First-principles data

Measurements on C6H16I2N2Pd (C2/c) find a volume of 10.84 Å³/atom (100 K, diffraction). When C6H16I2N2Pd (C2/c, No. 15) is calculated with r2SCAN+rVV10, the cell volume per atom is 11 Å3/atom.

We ran DFT-PBEsol on FeIr2Co (Pmmn, No. 59) (+2% (001) biaxial strain, out-of-plane dimension fixed) (remark: doubtful) and found that its magnetic moment is 0.7 Bohr magnetons per atom.

We ran DFT-PBEsol on BaCu2GaS4 (I-42m, No. 121) and found that its calculated Eg is 0.0 eV.

When Cu6GeWSe8 (F-43m, No. 216) is calculated with DFT-r2SCAN, the cell volume per atom is 22 Å3/atom.

When Ta4AlW5 (P4/mmm, No. 123) (+2.4% equibiaxial strain in (100)) is calculated with EAM (force field), the cell volume per atom is 17 Å3/atom.

We ran AM05 on Si3GeSn2 (P3m1) (-1% biaxial strain in the (0001) plane) and found that its electronic DOS in a window of about ±0.4 eV centered on the Fermi energy is 0.181 states/eV per atom.

When SrB2PbO6 (R-3) is calculated with DFT-PBEsol, the calculated lowest direct bandgap is 2.614 eV.

When In4GaN5 (I-4, No. 82) (-1.2% equibiaxial strain in (001)) is calculated with GFN1-xTB (tight binding), the E_strain is 1.556 meV/atom and the average of the two in-plane principal stresses (tension taken as positive) is -1.308 GPa.